{"compound": "Se7TeW4", "space_group": "P3m1, No. 156", "system": "+1.5% (0001) biaxial strain", "method": "GFN1-xTB (tight binding)", "mean electron effective mass [electron masses]": 0.67}
{"compound": "GeBi2Te4", "space_group": "R-3m", "method": "rVV10", "lattice constant a [Å]": 4.431, "lattice constant c [Å]": 41.88, "density [g/cm³]": 7.002, "mean distance to the nearest neighbour [Å]": 3.091, "shortest distance from Te to its first shell of neighbours [Å]": 3.068, "longest distance from Te to its first shell of neighbours [Å]": 3.320, "lab value": "a = 4.328, c = 41.358 Å (powder XRD), density = 7.54 g/cm³ (hexagonal)"}
{"compound": "Al4S3Se", "space_group": "P-3m1, No. 164", "system": "P-3m1 site ordering, fraction of unlike pairs = 0%", "method": "PET-OMat-S+D3(BJ) (machine-learned potential)", "energy relative to the P3m1 order [meV/atom]": -0.019}
{"compound": "Sn2SSe3", "space_group": "P2/m", "system": "+2.4% biaxial strain in the (001) plane", "method": "PBE+D3(BJ)", "lattice constant a [Å]": 6.729, "lattice constant b [Å]": 3.891, "lattice constant c [Å]": 11.59, "density [g/cm³]": 5.542, "mean distance to the nearest neighbour [Å]": 2.709, "shortest distance from Se to its first shell of neighbours [Å]": 2.738}
{"compound": "B1 strontium monoselenide", "method": "GLLB-SC", "mean electron effective mass [electron masses]": 0.42}
{"compound": "lithium orthotellurate", "space_group": "R-3, No. 148", "system": "+1.2% (0001) biaxial strain", "method": "PBE", "lattice constant a [Å]": 5.862, "lattice constant c [Å]": 13.52, "density [g/cm³]": 3.284, "mean distance to the nearest neighbour [Å]": 1.947, "shortest distance from Li to its first shell of neighbours [Å]": 1.946, "longest distance from Li to its first shell of neighbours [Å]": 2.143, "lab value": "unstrained Li6TeO6 (R-3): a = 7.922, c = 6.956 Å (diffraction)"}
{"compound": "BaSrOTe", "space_group": "P4/mmm", "method": "HSE06@PBE", "calculated band gap [eV]": 2.73}
{"compound": "Sc3BPb", "space_group": "Pm-3m", "system": "+4.5% shear strain between [110] and [001]", "method": "SevenNet-0 (machine-learned potential)", "energy relative to the unstrained cell [meV/atom]": 1.528, "shear stress [GPa]": 0.538}
{"compound": "Cl8HfZr", "space_group": "P2, No. 3", "system": "+0.5% (001) biaxial strain", "method": "PBE+D3(BJ)", "energy relative to the unstrained cell [meV/atom]": 0.003, "mean in-plane stress, positive in tension [GPa]": 0.165}
{"compound": "Ga6GdNa", "space_group": "P4/mmm, No. 123", "system": "-4.5% (110) biaxial strain", "method": "PW91", "density of states within about 0.2 eV of the Fermi level [states/eV per atom]": 0.458, "spin polarisation near the Fermi level [%]": -7.99, "largest spin moment on one atom [μB]": 6.972}
{"compound": "MnPtTe2", "space_group": "Pmma", "system": "-1% uniaxial strain along [100]", "method": "r2SCAN", "remark": "doubtful: it relaxed to a cell whose proportions differ from the given one's by over 8%", "volume [Å³ per atom]": 22.7}
{"compound": "Zn3STe2", "space_group": "C222", "system": "-2.4% biaxial strain in the (001) plane", "method": "PBE", "hole mass (harmonic mean over directions) [m_e]": 0.231, "energy relative to the unstrained cell [meV/atom]": 6.651, "mean in-plane stress, positive in tension [GPa]": -1.685}